First-principles data

At the r2SCAN+rVV10 level, cryolite (sodium hexafluoroaluminate) shows a largest acousto-optic figure of merit for longitudinal sound of 0.26 10⁻¹⁵ s³/kg, a largest Brillouin figure n⁷p²/ρv of 10.4 10⁻⁹ m² s/kg, a change of the mean refractive index with pressure of 2.33 10⁻³ per GPa and a largest stress-optic coefficient of 1.34 per TPa.

According to r2SCAN+rVV10, the (211) face of chalcopyrite cadmium germanium arsenide (space group I-42d, no. 122) has a surface energy of 0.78 J/m².

According to rev-vdW-DF2, Pr2NdSi2 (space group P4/mbm, no. 127) (remark: 4f levels left out) has a calculated band gap of 0.00 eV.

According to DFT-r2SCAN, B1 rubidium iodide has an electronic permittivity by r2SCAN of 2.70. Experiment gives RbI (Fm-3m) an electronic permittivity of 2.6.

At the DFT-HSE06 level, Mg2HgF6 (space group P4_2/mnm, no. 136) shows a calculated band gap of 4.80 eV.

At the DFT-r2SCAN level, strontium digermanide (SrGe2) (space group I4_1/amd, no. 141) shows a net moment of 0.00 μB per atom.

According to Boltzmann equation in r2SCAN+U, BaSrFe4O8 (space group P-31m, no. 162) has a share of the lattice thermal conductivity that is tunnelling between modes at 300 K by the Boltzmann equation in r2SCAN+U of 24.51 % and a mean width of the phonons, as a share of their frequency, in r2SCAN+U at 300 K of 5.3 %.

According to r2SCAN+rVV10, K2Pd2Sn (space group P-3m1, no. 164) has a density of 3.77 g/cm³, an energy above competing phases of 32 meV/atom, a cohesive energy of 3.15 eV/atom and a states at Fermi level of 0.53 per eV per atom.

According to DFT-r2SCAN, B11 TiAg (space group P4/nmm) has a volume of 17.1 Å³ per atom. When TiAg (P4/mmm) is measured, the volume is 17.17 Å³/atom (diffraction).

At the Boltzmann equation in r2SCAN+rVV10, with Te's mass set to 79 level, Ga4GeSb2Te (space group I-42m, no. 121) (temperature: 300, mass of: Te, mass: 79.0) shows a share of the lattice thermal conductivity that is tunnelling between modes at 300 K by the Boltzmann equation in r2SCAN, with one element's mass changed of 0.75 %, a share of the heat-carrying phonons' scattering that is by four-phonon collisions at 300 K by the Boltzmann equation in r2SCAN, with one element's mass changed of 11.1 %, a free path beyond which half of the heat is carried at 300 K by the Boltzmann equation in r2SCAN, with one element's mass changed of 132.3 nm, a lattice thermal conductivity along a at 300 K by the Boltzmann equation in r2SCAN, with one element's mass changed of 13.52 W/(m K), a lattice thermal conductivity along b at 300 K by the Boltzmann equation in r2SCAN, with one element's mass changed of 13.52 W/(m K) and a lattice thermal conductivity along c at 300 K by the Boltzmann equation in r2SCAN, with one element's mass changed of 12.08 W/(m K).

At the Boltzmann equation in PBEsol level, GeS2 (space group Fdd2) (temperature: 300) shows a mean lattice thermal conductivity at 300 K by the Boltzmann equation in PBEsol of 0.56 W/(m K), a lattice thermal conductivity in its worst direction at 300 K by the Boltzmann equation in PBEsol of 0.40 W/(m K), a ratio of the best direction's lattice thermal conductivity to the worst's at 300 K by the Boltzmann equation in PBEsol of 1.67, a mean width of the phonons, as a share of their frequency, at 300 K by the Boltzmann equation in PBEsol of 6.20 % and a share of the lattice thermal conductivity that is tunnelling between modes at 300 K by the Boltzmann equation in PBEsol of 39.00 %.

At the DFT-r2SCAN level, BiGaTeO6 (space group P312, no. 149) (remark: without LO-TO splitting) shows a top optical phonon of 705 cm⁻¹.

According to DFT-r2SCAN, PrHfSbO6 (space group P312, no. 149) has a volume of 14.2 Å³ per atom.

At the DFT-r2SCAN level, Li3VS4 (space group P-43m, no. 215) shows a shear modulus of 7 GPa and a Young's modulus of 17 GPa.

At the DFT-r2SCAN level, CuBS2 (space group I-42d, no. 122) shows a calculated least direct gap of 1.95 eV. Experimentally, it has a band gap of 3.61 eV (powder, UV-Vis diffuse reflectance).

At the DFT-r2SCAN level, the (10-17) face of Fe5Co2 (space group R-3m, no. 166) shows a work function of 4.92 eV.

According to DFT-r2SCAN, antiperovskite tetramanganese nitride has a bulk modulus of 136 GPa.

At the DFT-r2SCAN level, HgGa4As4Se (space group R3m, no. 160) shows a density of 5.97 g/cm³, an energy above competing phases of 14 meV/atom and a cohesive energy of 2.99 eV/atom.

According to Boltzmann equation in r2SCAN, with Lu's mass set to 57.8, Lu2ZrO5 (space group Cmcm, no. 63) (temperature: 300, mass of: Lu, mass: 57.8) has a share of the lattice thermal conductivity that is tunnelling between modes at 300 K by the Boltzmann equation in r2SCAN, with one element's mass changed of 3.51 %, a share of the heat-carrying phonons' scattering that is by four-phonon collisions at 300 K by the Boltzmann equation in r2SCAN, with one element's mass changed of 6.7 %, a free path beyond which half of the heat is carried at 300 K by the Boltzmann equation in r2SCAN, with one element's mass changed of 65.7 nm, a lattice thermal conductivity along a at 300 K by the Boltzmann equation in r2SCAN, with one element's mass changed of 13.68 W/(m K), a lattice thermal conductivity along b at 300 K by the Boltzmann equation in r2SCAN, with one element's mass changed of 10.07 W/(m K) and a lattice thermal conductivity along c at 300 K by the Boltzmann equation in r2SCAN, with one element's mass changed of 15.30 W/(m K).

According to r2SCAN+rVV10, Sc5SiTe4 (space group I4/m, no. 87) has a volume of 24.5 Å³ per atom.

According to r2SCAN+rVV10, PTeSe3 (space group P21/m) has a bulk modulus of 23 GPa.

At the r2SCAN, from the optical spectrum level, Nd2ZnSi3 (space group P6/mmm) shows a plasma energy of the free electrons of 3.04 eV.

At the DFT-r2SCAN level, the (121) face of lanthanum vanadite (LaVO3) (space group Pnma, no. 62) shows a surface energy of 1.28 J/m².

At the DFT-HSE06 level, Er4Si3 (space group I-43d) shows a volume of 23.3 Å³ per atom.